Computed values

NaIrS2 (R-3m)
functional: PET-OMAD-S (machine-learned potential)
atomic volume: 17 Å³/atom

L11 PtCu (R-3m), +4.5% biaxial strain in the (11-20) plane, other dimensions held
functional: r²SCAN
D(E) averaged from about 0.2 eV below to about 0.2 eV above E_F: 0.434 states/eV per atom
average Fermi velocity: 7.573 10⁵ m/s
strain energy E_s: 73.59 meV atom⁻¹
mean in-plane stress (negative in compression): 16.96 GPa

B2Al4P5As (No. 156), under biaxial strain of +0.75% in the (0001) plane
functional: r2SCANh
computed energy band gap: 1.5 eV

NaCl-type indium monotelluride, -3% [111] uniaxial strain
functional: r²SCAN
atomic volume: 30 Å³/atom
measured: unstrained InTe (Fm-3m): volume 29.22 Å³/atom (diffraction)

Ta2Ru3In (No. 123)
functional: LDA
D(E) averaged from about 0.2 eV below to about 0.2 eV above E_F: 0.687 states/eV per atom

Nb4Mn (I4/m)
functional: PBEsol
computed energy band gap: 0.0 eV

PbTe2 (No. 205)
functional: r²SCAN
atomic volume: 39 Å³/atom

CaZn2Ge2 (No. 69)
functional: r²SCAN
atomic volume: 19 Å³/atom
measured: CaZn2Ge2 (I4/mmm): volume 19.23 Å³/atom (diffraction)

YCrF6 (No. 148)
functional: PET-OMat-S (machine-learned potential)
atomic volume: 18 Å³/atom

In2SiGeO7 (P21)
functional: LMBJ
remark: doubtful
harmonic mean of the directional hole effective masses: 3.140 m_0

CdGaAlSSe3 (P1), +1% biaxial strain in the (001) plane
functional: HSE06
lowest zone-centre optic mode frequency (negative when imaginary): 66.47 cm⁻¹

GaB2NAs2 (P3m1), at 1.5 GPa
functional: PBE0
computed minimum vertical band gap: 1.604 eV